First-principles data

Measurements on Co (Fm-3m) find a volume of 11.17 Å³/atom (diffraction). We ran revPBE on face-centered cubic Co and found that its cell volume per atom is 11.2 A^3/atom.
When HfSnSe4 (Imma) is calculated with PBEsol, the cell volume per atom is 25.7 A^3/atom.
We ran PBE on Al3P2Sb (P3m1) and found that its cell volume per atom is 23.9 A^3/atom.
When Ga3N2P (P63mc) (at 1.5 GPa) is calculated with PBEsol, the cell volume per atom is 13.8 A^3/atom.
We ran PBEsol on GaBSb2 (P-4m2) and found that its cell volume per atom is 22.9 A^3/atom.
When Sr2ZrFeO6 (Fm-3m) (+1.6% uniaxial strain parallel to [110]) is calculated with PBE, the cell volume per atom is 12.6 A^3/atom.
We ran PBEsol on CoSi (Pmmn) and found that its cell volume per atom is 10.9 A^3/atom.
We ran MACE-MPA-0 (machine-learned potential) on Li4MgPbO4 (C2/m) and found that its cell volume per atom is 12.1 A^3/atom.
Measurements on SiC (F-43m) find a volume of 10.35 Å³/atom (diffraction). We ran r2SCAN on 3C-SiC (F-43m) and found that its cell volume per atom is 10.3 A^3/atom.
When GaB3N3As (Pmm2) is calculated with GFN1-xTB (tight binding), the cell volume per atom is 11.9 A^3/atom.
When Sr2ZrCrO6 (P4/mmm) is calculated with PBEsol, the cell volume per atom is 12.6 A^3/atom.
We ran PET-OMat-S (machine-learned potential) on ordered Al0.5Ga0.5As (Cm) and found that its cell volume per atom is 23.7 A^3/atom.